(110) B2 AuZn surface, 6.7 Å film | MACE-MPA-0 (machine-learned potential) | surface formation energy 0.62 J/m2
rock-salt LuSe [Fm-3m], Zr substituting for Lu, 1 in 16 | DFT-PBE | unit-cell parameter a 5.628 Å | ⟨d⟩ from the doped site to its 6 NNs 2.841 Å | lattice volume change on a per-atom basis -0.205 %
AlSb [F-43m], (110) surface, 19.8 Å film | DFT-r2SCAN | VBM depth below vacuum 5.06 eV; vs measured: ionisation energy 5.22 eV ((110) face)
Y2ScIn2N5 [Immm, no. 71] | DFT-PBE | formation energy -0.93 eV/atom